Calculated properties

AgBiSe₂ (No. 123) by PBE -> V/N 25.4 Å³/atom; vs measured: AgBiSe2 (R-3m): volume 24.77 Å³/atom (diffraction)